Simulation summary

When Si-site As (AsSi) in CaF2-type CoSi2 (1 of 16 replaced) is calculated with DFT (PBE), the cell length a is 5.390 Å, the mean dopant-site bond length (CN = 4) is 2.342 Å and the relative variation of the volume per atom is 1.031 %.

When the (10-10) surface of K2HgAs (P63/mmc) (4.5 Å film) is calculated with DFT (PBE) (remark: doubtful), the WF is 1.06 eV.

When the neutral vacancy (VZr) (14-fold site) in ω-Zr (P6/mmm) (36-atom simulation cell) is calculated with DFT (r2SCAN), the near-Fermi-level density of states (DOS, window half-width ≈ 0.4 eV) is 0.980 states/eV per atom.

When the (100) surface of Al2BN3 (Cmc21) (4.5 Å film) is calculated with r²SCAN+D4, the theoretical smallest direct gap is 2.232 eV.

We ran TPSS on cubic ordered Sn0.375Si0.125Ge0.5 (P-43m) (remark: doubtful) and found that its near-Fermi-level density of states (DOS, window half-width ≈ 0.4 eV) is 0.048 states/eV per atom.

We ran DFT (PBE) on a neutral vacant Si site (VSi) in rutile-type O2Si (+1.2% biaxial strain in the (001) plane, 24-atom supercell) (remark: doubtful: the moment doesn't fit the electron count, so bands are partly filled on this k-mesh) and found that its theoretical maximum gap around the Fermi energy is 4.952 eV and its theoretical occupied-unoccupied gap is 0.000 eV. In experiments on undoped O2Si (P42/mnm), the optical gap is 8.75 eV (single crystal, 290 K, optical absorption threshold).

When a (001) film of ZrGeO4 (about 11 Å thick, with S for the outermost O) is calculated with DFT (PBEsol), the theoretical smallest direct gap is 1.500 eV.

When As-site Se (SeAs) in wurtzite AlAs (P63mc) (1 of 18 replaced) is calculated with AM05, the theoretical maximum gap around the Fermi energy is 1.495 eV and the theoretical occupied-unoccupied gap is 0.000 eV. In the lab, undoped AlAs (F-43m) shows a band gap of 2.16 eV (298 K).

We ran rSCAN on the cubic Cs2F6NaSc (1 1 0) surface (Fm-3m) (d_slab = 9.1 Å) and found that its theoretical smallest direct gap is 6.865 eV.

When the (001) surface of HfCuGe (I4/mmm) (13.3 Å film) is calculated with DFT (PBEsol), the average nearest-neighbor distance is 2.597 Å, the slab thickness between the outermost nuclei is 10.81 Å and the minimum interatomic distance is 2.527 Å.

When a neutral Zn antisite on the Zr site (ZnZr) in C15 Zn2Zr (24-atom cell, Zn-rich growth conditions) is calculated with DFT (PBE) (remark: doubtful: it includes the strain energy of another functional's geometry), the energy of formation is -0.40 eV.

We ran DFT (PBEsol) on the tetragonal C5Hf4Nb (1 1 0) surface (I4/mmm) (d_slab = 9.1 Å) and found that its WF is 3.86 eV.